formula	space group	case	theory	remark	result	expt.
Y2MnZrS6	R3, No. 146	ε_biax = -1.6% in the (10-10) plane	PET-OMat-S (machine-learned potential)	-	volume 22.6 Å³ per atom	-
ZrNbC2	P-3m1, No. 164	-	r2SCAN meta-GGA	-	volume 12.1 Å³ per atom	-
La3Ag3Sb4	I-43d, No. 220	keeping the La3Au3Sb4 lattice	GW (G0W0 from HSE06)	-	calculated band gap 0.99 eV	-
Al2SSe2	I41md, No. 109	ε_[110] = -2.4%, uniaxial	MGGAC	-	calculated band gap 3.73 eV	-
Co2Ni3	I4/mmm, No. 139	keeping the Rh2Ni3 lattice	GGA-PBEsol	doubtful	spin polarisation near the Fermi level -77.49 %; largest spin moment on one atom 1.787 μB	-
BaZrO3	P21/m, No. 11	keeping the BaTiO3 lattice	HSE06 hybrid DFT	-	calculated smallest direct gap 4.812 eV	unstrained BaZrO3 (cubic perovskite, Pm-3m): smallest direct gap 4.89 eV (UV-visible transmittance)
Y4GeBiSe2	Imma, No. 74	ε_biax = -2% in the (001) plane	PET-MAD-S 1.6 (machine-learned potential)	-	energy relative to the unstrained cell 11.32 meV/atom; mean in-plane stress, positive in tension -3.657 GPa	-
SrPdAgAsSb	P4/nmm, No. 129	keeping the SrPdCuAsSb lattice	MS-B86bl	-	density of states within about 0.2 eV of the Fermi level 0.341 states/eV per atom	-
W2Fe3Si	P63/mmc	spins up-up-down	AM05	-	calculated band gap 0.00 eV	-
Na2BePbP2	P3m1, No. 156	-	GGA-PBEsol	-	bulk modulus 38 GPa	-
Ta	Fd-3m, No. 227	-	GGA-PBEsol	-	bulk modulus 209 GPa	Ta (bcc, Im-3m): bulk modulus 200 GPa
A15 Nb3Sn	Pm-3n	+0.8% uniaxial strain along [001]	r2SCAN meta-GGA	-	density 8.845 g/cm³; mean distance to the nearest neighbour 2.702 Å; shortest distance from Sn to its first shell of neighbours 2.960 Å; longest distance from Sn to its first shell of neighbours 2.970 Å; mean transverse strain -0.399 %	unstrained Nb3Sn (Cr3Si type, Pm-3n): density 8.95 g/cm³